Simulation summary

DFT-PBEsol run on AsLuO6Sr2 (space group C2/m, #12) finished: bulk elastic modulus = 159 GPa
DFT (r2SCAN) run on Au2PSe4 (space group I-42m, #121) finished: ΔE_f = 0.02 eV per atom
SevenNet-0 (machine-learned potential) run on As2MgO6 (space group P-31m, #162) finished: volume = 10.4 Å³ per atom
DFT-PBEsol run on Ni4ZnCuAl2 (space group Cmmm) finished: frequency of the lowest Γ-point optical mode (negative values denote imaginary frequencies) = 88.31 cm⁻¹
SCAN run on Cu2NiSr (space group R-3m, #166) finished: density of states within about 0.2 eV of the Fermi energy = 0.461 states/eV per atom, average Fermi velocity = 5.284 10⁵ m/s
HSE03 run on chalcopyrite cadmium tin phosphide finished: calculated band-gap energy = 0.99 eV; vs experiment: band gap = 1.17 eV (chalcopyrite, direct, lowest interband transition A)
r2SCAN+D3(BJ) run on α-arsenic telluride, -4.5% strain along [001], no Poisson relaxation finished: mean nearest-neighbour distance = 2.712 Å, minimum distance from Te to its nearest neighbors = 2.641 Å, longest Te bond length in the first coordination shell = 3.175 Å
DFT-PBEsol run on AuGeSc (space group P63mc, #186), uniaxially strained by +1% along [11-20] (remark: doubtful) finished: electron-phonon resistivity at 300 K = 55.8 μΩ-cm; vs experiment: unstrained AuGeSc (P63mc): resistivity = 60 μΩ cm (polycrystal, 300 K)
hybrid DFT (HSE06) run on In4Al4PAs7 (space group R3m) finished: calculated lowest direct bandgap = 1.313 eV, orientationally averaged effective hole mass (harmonic average) = 0.244 m₀
DFT-PBEsol run on AsMgPSi (space group I212121, #24) finished: bulk elastic modulus = 68 GPa
TASK run on AsMgNaO4 (space group I-4, #82) finished: calculated lowest direct bandgap = 6.630 eV
revTPSS run on IrCuAl4 (space group R-3m) finished: ΔE_f = -0.35 eV per atom
DFT (LDA) run on 3R-WS2 (space group R3m) finished: calculated lowest direct bandgap = 1.980 eV; vs experiment: smallest direct gap = 2.06 eV (3R, 77 K, A exciton transition energy, exciton binding not added)
AM05 run on AuSbSr (space group P-6m2, #187) finished: bulk elastic modulus = 54 GPa
DFT (r2SCAN) run on Y2PtGe (space group Amm2) (remark: without LO-TO splitting) finished: ω_max(Γ) = 193 cm⁻¹
PET-OMAD-S+D3(BJ) (machine-learned potential) run on GeS2 (germanium disulfide) (space group P21/c, #14) finished: volume = 21.7 Å³ per atom; vs experiment: GeS2 (I-42d): volume = 22.88 Å³/atom (diffraction)
DFT-PBEsol run on As3Ga6P2Sb (space group P-4m2, #115), +2% isotropic strain within the (001) plane finished: ΔE vs. the undeformed cell = 6.251 meV/atom, avg. in-plane stress (+ = tension) = 2.154 GPa
r2SCAN+D3(BJ) run on As2Ge2O (space group Cmc21, #36) finished: electron band mass = 0.31 m₀
hybrid DFT (HSE06) run on CdMgS3Zn (space group P63mc, #186) finished: calculated band-gap energy = 2.89 eV
DFT-PBEsol run on BaSrCuGe (space group R3m) finished: density of states within about 0.2 eV of the Fermi energy = 0.819 states/eV per atom, average Fermi velocity = 2.607 10⁵ m/s, VRH shear modulus G = 7.87 GPa, Hill Young's modulus E_H = 20.64 GPa, second-order elastic constant C11 = 48.03 GPa, second-order elastic constant C12 = 6.64 GPa
DFT (r2SCAN) run on C4PtSi4Sn (space group P3m1, #156) finished: bulk elastic modulus = 180 GPa
DFT (r2SCAN) run on AlClH (space group I4/mmm, #139) (remark: doubtful: two programs disagree under PBEsol) finished: lattice constant c = 17.07 Å
DFT (r2SCAN) run on Mg6O8Si (space group Fm-3m, #225) finished: orientationally averaged effective hole mass (harmonic average) = 2.491 m₀
DFT-PBEsol run on IrMo2Pd5 (space group Amm2, #38), +2.25% [100]/[001] shear strain finished: density of states within about 0.2 eV of the Fermi energy = 0.781 states/eV per atom, ΔE vs. the undeformed cell = 1.830 meV/atom, τ = 1.803 GPa
hybrid DFT (HSE06) run on CsHgLiSe2 (space group I-4m2, #119) finished: calculated band-gap energy = 1.76 eV
DFT (r2SCAN) run on ScSnTe (space group P4/nmm, #129), under 4 GPa pressure finished: volume = 23.9 Å³ per atom
TM run on CuGaMo4 (space group I422, #97) finished: density of states within about 0.2 eV of the Fermi energy = 0.652 states/eV per atom
hybrid DFT (HSE06) run on Br6CuHfLi (space group R3, #146) (remark: doubtful: it includes the strain energy of another functional's geometry) finished: energy of mixing ΔE_mix (reference states: Cu2HfBr6 and Li2HfBr6, both in space group R-3) = -2.853 meV/atom
PBEsol+D3 run on BrCl5Cs2Ge (space group I4mm, #107) finished: volume = 28.2 Å³ per atom
vdW-DF-cx run on AgCu2SbTe4 (space group I-42m, #121), (110)-plane biaxial strain: +1.5%, cell clamped out of plane finished: density of states within about 0.2 eV of the Fermi energy = 0.276 states/eV per atom
DFT (LDA) run on AsClI2Mg3 (space group Pm, #6) (remark: doubtful) finished: orientationally averaged effective hole mass (harmonic average) = 0.485 m₀
PET-OMat-S (machine-learned potential) run on CaGePt2Ti (space group I-4m2, #119) finished: frequency of the lowest Γ-point optical mode (negative values denote imaginary frequencies) = 87.66 cm⁻¹